DFT results

According to HSE06+D3, CIN (R3m) (at 2 GPa) has a V/N of 22.8 A^3/atom.
According to HSE06 hybrid DFT, CsIBr (Cm) (Cm order with 100% unlike pairs) has a V/N of 55.2 A^3/atom.
According to r2SCAN meta-GGA, YNiGe (P6₃/mmc, #194) has a V/N of 18.3 A^3/atom.
At the PET-OMat-S (machine-learned potential) level, mercury sulfide (P3m1, #156) shows a V/N of 27.0 A^3/atom. In experiments on HgS (F-43m), the volume is 25.05 Å³/atom (diffraction).
According to HSE06 hybrid DFT, Al₂TaC₂ (Immm, #71) has a V/N of 11.8 A^3/atom.
According to DFT (PBEsol), K₂BaPtO₄ (I4̄m2, #119) ((001)-plane biaxial strain: +1%) has a V/N of 17.2 A^3/atom.
At the Stillinger-Weber (force field) level, CdHgZn₃Se₅ (Imm2, #44) ((001)-plane biaxial strain: +3%) shows a V/N of 25.4 A^3/atom.
At the r2SCAN meta-GGA level, Fe₄ZnGa₃ (R3̄m, #166) shows a V/N of 13.0 A^3/atom.
At the MACE-MPA-0 (machine-learned potential) level, BaIr₂In₉ (P6/mmm, #191) shows a V/N of 25.3 A^3/atom. As measured, it has a volume of 24.16 Å³/atom (293 K, diffraction).
At the r²SCAN+rVV10 level, C₄H₂₀B₄Cl₂N₂O₆ (P1̄, #2) shows a V/N of 9.2 A^3/atom.
At the HSE06 hybrid DFT level, Mg₂ZnBN₃ (P6₃/mmc, #194) ((0001)-plane biaxial strain: -1.5%) shows a V/N of 11.9 A^3/atom.
According to PET-OMat-S (machine-learned potential), Ti₄FeAl₅ (P4/mmm, #123) has a V/N of 15.4 A^3/atom.
According to rev-vdW-DF2, zinc metagermanate (P2₁/m, #11) has a V/N of 12.3 A^3/atom.
According to HSE06 hybrid DFT, Sr₂RuFeO₆ (C2/m, #12) (under uniaxial strain of +1% in the [100] direction) has a V/N of 12.1 A^3/atom.
According to GFN1-xTB (tight binding), InAl₄As₄Sb (I4̄m2, #119) ((001)-plane biaxial strain: +1.6%) has a V/N of 23.3 A^3/atom.
At the PET-MAD-S 1.6+D3(BJ) (machine-learned potential) level, BaSrCaPbSe4 (P1) shows a V/N of 30.1 A^3/atom.
At the DFT (PBEsol) level, CdHg₂ZnTe₄ (I4̄, #82) ((001)-plane biaxial strain: -0.8%) shows a V/N of 32.5 A^3/atom.
At the DFT (PBEsol) level, chalcopyrite copper gallium telluride shows a V/N of 26.8 A^3/atom.
According to HSE06 hybrid DFT, Ti₆NiAl (Pm3̄, #200) ((001)-plane biaxial strain: +1%) has a V/N of 15.9 A^3/atom.
According to SevenNet-l3i5 (machine-learned potential), AuBSe₂ (I4̄2d, #122) has a V/N of 19.8 A^3/atom.
At the PET-OMat-S (machine-learned potential) level, AgAuCu₃In (P3̄m1, #164) (P3̄m1 configuration, 100% heteroatomic pairs) shows a V/N of 15.4 A^3/atom.
According to DFT (PBEsol), Pd₇Pb (Fm3̄m, #225) has a V/N of 15.5 A^3/atom.
According to SevenNet-0 (machine-learned potential), Sr₂MgH₆ (P3̄m1, #164) has a V/N of 12.2 A^3/atom.
At the r2SCAN meta-GGA level, HfSi3O8 (P2/m) shows a V/N of 8.9 A^3/atom.
At the SG4 level, MgCdHgTe₃ (C222₁, #20) shows a V/N of 34.0 A^3/atom.
At the r2SCAN meta-GGA level, YAg₂Ga₂ (I4/mmm, #139) shows a V/N of 19.9 A^3/atom.
At the DFT (PBEsol) level, rock-salt magnesium sulfide (Fm3̄m, #225) shows a V/N of 17.4 A^3/atom. Measurements on it find a volume of 17.61 Å³/atom (diffraction).
At the rev-vdW-DF2 level, TaMo2S3Se3 (Cm) shows a V/N of 19.5 A^3/atom.
At the r2SCAN meta-GGA level, IrAgS₄ (P2/m, #10) shows a V/N of 18.9 A^3/atom.
According to HSE06 hybrid DFT, Mg4MnPd5 (P4/mmm) (remark: not the ground state) has a V/N of 15.8 A^3/atom.
According to r2SCAN meta-GGA, Ta2SiGe (Pmc21) has a V/N of 15.9 A^3/atom.
According to DFT (PBEsol), Ca₃Mg (Cmcm, #63) (under uniaxial strain of +0.75% in the [001] direction) has a V/N of 36.3 A^3/atom.